DFT results

1. HfSi$_{2}$N$_{4}$ (Cc, No. 9): MACE-MPA-0 (machine-learned potential) volume 10.9 Å³/atom
2. calcium zirconium hafnium oxide (Ca$_{3}$ZrHf$_{2}$O$_{9}$) (P4/mmm, No. 123): DFT (PBEsol) (remark: without LO-TO splitting) highest zone-center phonon frequency 829 cm-1
3. ordered FeGe$_{0.5}$Si$_{0.5}$ (P$\bar{6}$m2, No. 187), +3% biaxial strain in the (0001) plane: r2SCAN meta-GGA net magnetic moment 0.95 μB/atom; vs experiment: unstrained FeGe0.5Si0.5 (alloy, P213): saturation moment per atom 0.1 μB (polycrystal, spontaneous moment)
4. Cr$_{2}$I$_{2}$ClBr$_{3}$, two-dimensional (2D) nanosheet, -0.5% biaxial strain in its plane: SCAN (remark: doubtful) ionization energy 6.77 eV
5. gallium lutetium oxide (GaLuO$_{3}$) (C2/m, No. 12): DFT (PBEsol) volume 13.0 Å³/atom
6. gallium aluminum phosphide (Ga$_{5}$AlP$_{6}$) (Pm, No. 6): DFT-LDA (remark: doubtful: it includes the strain energy of another functional's geometry) formation energy -0.42 eV/atom
7. ScInN2 (R-3m), +2.4% biaxial strain in the (0001) plane: DFT (PBEsol) lattice constant a 3.330 Å, lattice constant c 15.36 Å, density 6.344 g/cm³, mean distance to the nearest neighbour 2.291 Å, shortest distance from Sc to its first shell of neighbours 2.272 Å, longest distance from Sc to its first shell of neighbours 2.272 Å
8. gallium telluride (GaTe) (R3m, No. 160): PBE+D3(BJ) volume 29.8 Å³/atom; vs experiment: GaTe (C2/m): volume 29.94 Å³/atom (diffraction)
9. Ti-Co-Al compound Ti$_{4}$CoAl$_{7}$ (Imm2, No. 44), -4.5% biaxial strain in the (001) plane: DFT (PBE) volume 14.4 Å³/atom
10. SnTiSe3Te, sheet: DFT (PBE) (remark: doubtful) work function 5.08 eV
11. aluminum antimonide (AlSb) (Cmcm, No. 63), -3% uniaxial strain along [010]: r2SCAN+D3(BJ)+SOC volume 23.4 Å³/atom; vs experiment: unstrained AlSb (F-43m): volume 28.86 Å³/atom (diffraction)
12. HfSSe, two-dimensional (2D) nanosheet, -0.8% uniaxial strain along a shortest lattice vector: SevenNet-0 (machine-learned potential) (remark: without LO-TO splitting) highest zone-center phonon frequency 300 cm-1
13. lanthanum titanium oxide (La$_{4}$Ti$_{3}$O$_{12}$) (R$\bar{3}$, No. 148), -2.25% biaxial strain in the (0001) plane: DFT (PBEsol) mean electron effective mass 1.72 m_e
14. TiGeSi$_{2}$N$_{4}$O$_{2}$ (P1, No. 1), +2.4% uniaxial strain along [010]: DFT (PBEsol) longest distance from O to its first shell of neighbours 1.805 Å, mean transverse strain -0.742 %
15. gallium arsenide (GaAs) (R$\bar{3}$m, No. 166), on the lattice of GaP: r2SCAN meta-GGA lowest optical phonon at the zone centre (negative if imaginary) 44.84 cm⁻¹
16. Rh-Co compound RhCo$_{3}$ (Cmc2$_{1}$, No. 36): DFT (PBE) density of states within about 0.2 eV of the Fermi level 1.000 states/eV per atom, spin polarisation near the Fermi level -45.47 %, largest spin moment on one atom 1.800 μB
17. titanium niobium silicide (TiNbSi$_{2}$) (Pmmm, No. 47): SCAN density of states within about 0.2 eV of the Fermi level 0.514 states/eV per atom, mean Fermi velocity 5.349 10⁵ m/s
18. Hf2Au (I4/mmm): DFT-LDA density of states within about 0.2 eV of the Fermi level 0.373 states/eV per atom, mean Fermi velocity 4.921 10⁵ m/s
19. ordered GaP$_{0.8}$As$_{0.2}$ (R3m, No. 160): GFN1-xTB (tight binding) shear modulus (Hill average) 37.33 GPa, Young's modulus (Hill average) 94.33 GPa, elastic constant C11 122.3 GPa, elastic constant C12 42.69 GPa, elastic constant C13 34.40 GPa, elastic constant C33 130.6 GPa
20. AlB$_{3}$N$_{4}$ (P$\bar{4}$m2, No. 115), -1.5% biaxial strain in the (110) plane: SCAN mean electron effective mass 0.45 m_e
21. magnesium iron hydride (Mg$_{2}$FeH$_{6}$) (Fm$\bar{3}$m, No. 225): DFT (PBE) formation energy -0.29 eV/atom; vs experiment: formation enthalpy -232.2 kJ/mol
22. Hf2VNi (P4/mmm): MACE-MPA-0 (machine-learned potential) lowest optical phonon at the zone centre (negative if imaginary) 70.10 cm⁻¹
23. GeS (Cmcm, No. 63): rev-vdW-DF2 hole mass (harmonic mean over directions) 0.133 m_e; vs experiment: GeS (orthorhombic layered, Pnma): hole mass 2.44 m_e (along c, 77 K, ARPES)
24. chalcopyrite ZnGeP2 (I-42d): r2SCAN meta-GGA mean electron effective mass 0.36 m_e
25. ordered Mg$_{0.75}$Zn$_{0.25}$O (P$\bar{4}$3m, No. 215), -1.5% biaxial strain in the (001) plane: DFT (PBEsol) calculated band gap 2.57 eV
26. silver hafnium antimonide (AgHf$_{2}$Sb$_{3}$) (P$\bar{4}$m2, No. 115): r2SCAN meta-GGA density of states within about 0.2 eV of the Fermi level 0.415 states/eV per atom
27. ordered Ga$_{0.5}$Al$_{0.5}$N (P3m1, No. 156), on the lattice of InAlN2: r2SCANh calculated band gap 2.58 eV
28. molybdenum telluride (Mo$_{3}$Te) (Fm$\bar{3}$m, No. 225): DFT-LDA (remark: doubtful) formation energy 0.41 eV/atom
29. TaSi$_{5}$Ge$_{6}$ (P$\bar{4}$m2, No. 115): vdW-DF calculated band gap 0.00 eV
30. aluminum gallium nitride (Al$_{5}$GaN$_{6}$) (P31m, No. 157): r2SCAN meta-GGA volume 10.6 Å³/atom
31. NbN (I41md): rev-vdW-DF2 shear modulus (Hill average) 232.1 GPa, Young's modulus (Hill average) 560.4 GPa, elastic constant C11 690.1 GPa, elastic constant C12 148.2 GPa, elastic constant C13 146.9 GPa; vs experiment: NbN (hexagonal epsilon, P63/mmc): Young's modulus 510 GPa (ceramic, 300 K, ultrasonic measurements); NbN (hexagonal epsilon-NbN, P63/mmc): shear modulus 200.5 GPa (ceramic, 300 K, ultrasonic interferometry)
32. Y-Pd compound YPd$_{3}$ (Pm$\bar{3}$m, No. 221), on the lattice of YAl3: DFT (PBEsol) bulk modulus 77 GPa